Simulation summary

When K4Si23 (Pm-3n) is calculated with rVV10, the energy of formation is -0.01 eV per atom.
We ran mTASK on InPS4 (I-4) (at the r2SCAN geometry) and found that its calculated least direct gap is 3.90 eV. Experiment gives it a band gap of 3.44 eV.
We ran HSE06 on double perovskite Cs2NaFeCl6 (Fm-3m) and found that its calculated band gap is 3.15 eV. Experimentally, it has an optical gap of 2.1 eV (roughly, at room temperature, by optical absorption and photoluminescence, on a single crystal).
We ran r2SCAN+rVV10 on monoclinic zinc tungsten oxide and found that its highest phonon at Γ with LO-TO splitting is 906 cm⁻¹.